Simulation summary

crystal, space group, system, method, remark, result, measured
beryllium carbonate, #91, -, r2SCAN+rVV10, -, formation enthalpy -2.08 eV/atom, BeCO3 (phase not stated): formation enthalpy -245 kcal/mol (298.15 K)
NaTi3Sb5, #191, -, r2SCAN+rVV10, -, formation enthalpy -0.37 eV/atom, -
Ge12Si11, #223, -, r2SCAN+rVV10, -, calculated density 3.53 g cm⁻³; energy relative to competing phases 94 meV per atom; cohesion energy 4.33 eV/atom, -
BaAgPoF, #129, -, r2SCAN+rVV10, -, net magnetization 0.00 μB/atom, -
InHf2GeTe2, #194, -, r2SCAN+rVV10, -, modulus of rigidity 35 GPa; modulus of elasticity in tension 87 GPa, -
Ba4Nd2Cu5TaO14, #127, -, r²SCAN, 4f moments left out, net magnetization 0.00 μB/atom, -
Cu6GeMoS8, #216, -, r²SCAN, -, modulus of rigidity 26 GPa; modulus of elasticity in tension 71 GPa, -
Fe2ZrGa, #225, -, r²SCAN, -, modulus of rigidity 35 GPa; modulus of elasticity in tension 96 GPa, -
Cs4ZnSe3, #62, -, r2SCAN+rVV10, -, modulus of rigidity 6 GPa; modulus of elasticity in tension 16 GPa, -
K3Cu3As2S6, #155, (10-11) surface plane, r²SCAN, -, VBM depth below vacuum 4.94 eV, -
Ni3IrO6, R3, -, r²SCAN, -, formation enthalpy -1.04 eV/atom, -
PbSnP4N8, #7, -, HSE, -, computed band gap 3.67 eV, -
Ba3Sr3In2Ir2O12, #155, -, r²SCAN, -, mean atomic volume 15.0 Å³/atom, -
Be2Ga2Al4O11, #15, (11-1) surface plane, r²SCAN, -, E_surf 1.57 J/m², -
CsAg2PaTe2S2, #12, -, r2SCANh, -, net magnetization 0.00 μB/atom, -
PrCuS2, P21/c, (111) surface, r²SCAN, -, E_surf 0.62 J/m², -
BaZr2As, #63, -, r²SCAN, -, bulk modulus 23 GPa, -
Mo3Ga2B4, Immm, -, r²SCAN, -, bulk modulus 248 GPa, -
Li2Mo3Se4, #1, (100) surface plane, r²SCAN, may be polar, E_surf 0.51 J/m², -
Al7C3N3, #186, -, r²SCAN, -, calculated density 3.09 g cm⁻³; cohesion energy 5.60 eV/atom, "density 3.102 g/cm³ (X-ray density, X-ray diffraction)"
ReAl6, Cmcm, "(100) surface, slab: large", RPBE, -, E_ad of Cl using RPBE -1.57 eV; DFT-RPBE OH adsorption energy -1.33 eV; difference in adsorption energy (Cl minus OH) calculated with the RPBE functional -0.24 eV, -
Al16P8I13Br11, #1, -, PBE0, -, net magnetization 0.00 μB/atom, -
La11Cr4ThN20, #89, -, r²SCAN, -, modulus of rigidity 70 GPa; modulus of elasticity in tension 180 GPa, -
HgCr2O7, #4, -, r2SCAN+U, -, mean atomic volume 17.5 Å³/atom, -
CsHfReN4, #173, (11-20) surface plane, r2SCAN+rVV10, -, E_surf 1.18 J/m², -
SrLa4Al6O16, #6, -, r²SCAN, -, modulus of rigidity 90 GPa; modulus of elasticity in tension 226 GPa, -
filled skutterudite KRu4Sb12, -, (310) surface plane, r²SCAN, -, E_surf 0.83 J/m², -
La2AuSi2, C2/m, neutral La vacancy, r²SCAN, -, change in net magnetic moment per vacancy 1.37 Bohr magnetons, -
TiZnAl2, #123, -, r²SCAN, -, formation enthalpy -0.42 eV/atom, "TiZnAl2 (alloy, Pm-3m): formation enthalpy -140 kJ/mol (300 K, direct drop calorimetry)"
AgPd7O12, P2/m, -, r²SCAN, -, mean atomic volume 11.4 Å³/atom, -
Ta3Si2, #121, -, r²SCAN, -, computed band gap 0.00 eV, -
Ca2Y2HfSi3O13, #2, -, r2SCAN+rVV10, -, bulk modulus 143 GPa, -